{"formula": "Al₂InS₆Sc", "sg": "R3, No. 146", "case": "mercury incorporated on the aluminum sublattice (site 1 of 2), site fraction 1/8", "xc": "r2SCAN", "net spin moment of the cell [μB]": 0.995, "largest spin moment on one atom [μB]": 0.114}
{"formula": "Ga3Al3As5Sb", "sg": "P3m1", "case": "neutral Ga vacancy (next to 3 As and 1 Sb), 48-atom cell, from the pure elements", "xc": "PBEsol", "remark": "doubtful", "formation energy [eV]": 2.41}
{"formula": "ClLuPSc", "sg": "R3m, No. 160", "case": "(112̄0) surface, thickness t = 7.6 Å", "xc": "WC", "remark": "doubtful: it includes the strain energy of another functional's geometry", "surface energy [J/m2]": 1.14}
{"formula": "beta-BiKS₂", "case": "(112̄0) surface, thickness t = 10.2 Å", "xc": "PBEsol", "surface energy [J/m2]": 0.50}
{"formula": "YCu2Ge2", "sg": "I4/mmm", "case": "(100) surface, 6.0 Å film", "xc": "PBE", "remark": "doubtful: it includes the strain energy of another functional's geometry", "surface energy [J/m2]": 1.35}
{"formula": "MgO₂Zn", "sg": "R3m, No. 160", "case": "(112̄0) surface, thickness t = 8.1 Å", "xc": "PBE+D3(BJ)", "ionization energy [eV]": 5.21}
{"formula": "CGe₃", "sg": "P6₃mc, No. 186", "case": "(112̄0) surface, thickness t = 9.1 Å", "xc": "PBEsol", "ionization energy [eV]": 4.31}
{"formula": "Se₄SnZr", "sg": "P2/m, No. 10", "case": "sheet, 2-layer stack", "xc": "LDA", "work function [eV]": 5.99}
{"formula": "AlClO", "sg": "Pmmn, No. 59", "xc": "r2SCAN+D4", "theoretical band gap [eV]": 6.80}
{"formula": "ScSi₄Sr", "sg": "I4̄m2, No. 119", "case": "(100) surface, thickness t = 4.2 Å", "xc": "LDA", "remark": "doubtful: it includes the strain energy of another functional's geometry", "surface energy [J/m2]": 0.99}
{"formula": "GeO₈SiSn₂", "sg": "Cmmm, No. 65", "case": "neutral hydrogen at an interstitial site, pure-element reservoirs, 24-atom supercell", "xc": "PBE", "remark": "doubtful: it includes the strain energy of another functional's geometry", "formation energy [eV]": 1.30}
{"formula": "TaWS4", "sg": "P-3m1", "case": "neutral W vacancy, 36-atom cell, from the pure elements", "xc": "PBE+D3(BJ)", "formation energy [eV]": 5.83}
{"formula": "ZnTe", "sg": "F-43m", "case": "(110) surface, 8.5 Å film", "xc": "LDA", "ionization energy [eV]": 5.30, "measured": "ionisation energy 5.76 eV ((110) face)"}
{"formula": "NbO₈Ti₃", "sg": "P2/m, No. 10", "xc": "PBEsol", "remark": "doubtful", "density of states within about 0.4 eV of the Fermi level [states/eV per atom]": 0.324}
{"formula": "TaNbN2", "sg": "P-6", "xc": "PET-OMat-S (machine-learned potential)", "volume [Å³/atom]": 11.7}
{"formula": "HfZr2N3", "sg": "P-3m1", "case": "O substituting for N (site 4 of 4), 1 in 18", "xc": "PBE", "lattice constant a [Å]": 3.178, "lattice constant c [Å]": 16.45, "mean distance from the doped site to its 6 nearest neighbours [Å]": 2.328, "change in volume per atom [%]": 0.021}
{"formula": "HfTi2NbN4", "sg": "Pmm2", "case": "neutral Nb vacancy, 32-atom cell", "xc": "PBEsol", "density of states within about 0.4 eV of the Fermi level [states/eV per atom]": 0.375}
{"formula": "LiNbO3-type LiO₃Ta", "case": "neutral lithium vacancy, 40-atom host supercell", "xc": "PBE", "mean outward shift of the defect site's first shell of neighbours [Å]": 0.111, "largest shift of a host atom [Å]": 0.147}
{"formula": "NiAs-type TeZr", "xc": "PBEsol", "density of states within about 0.4 eV of the Fermi level [states/eV per atom]": 0.433}
{"formula": "GeLi₂O₅Si", "sg": "Cc, No. 9", "xc": "rigid-ion Morse (force field)", "volume [Å³/atom]": 12.4}
{"formula": "InN₃ScY", "sg": "P2/m, No. 10", "xc": "MACE-MPA-0 (machine-learned potential)", "shear modulus (Hill average) [GPa]": 99.70, "Young's modulus (Hill average) [GPa]": 249.1, "Poisson's ratio (Hill average)": 0.249, "longitudinal speed of sound in a polycrystal [km/s]": 6.987, "transverse speed of sound in a polycrystal [km/s]": 4.038, "elastic Debye temperature [K]": 565.3}
{"formula": "Sc2O3", "sg": "C2/m", "case": "(100) surface, 11.3 Å film", "xc": "PW91", "electron affinity [eV]": 2.78}
{"formula": "CoZn", "sg": "P6₃/mmc, No. 194", "case": "(101̄0) surface, thickness t = 9.0 Å", "xc": "WC", "density of states within about 0.2 eV of the Fermi level [states/eV per atom]": 0.933, "spin polarisation near the Fermi level [%]": -59.12, "largest spin moment on one atom [μB]": 1.527}
{"formula": "SrCuMnAs2", "sg": "I-4m2", "case": "(100) surface, 8.1 Å film", "xc": "PBEsol", "net magnetic moment [μB/atom]": 0.80}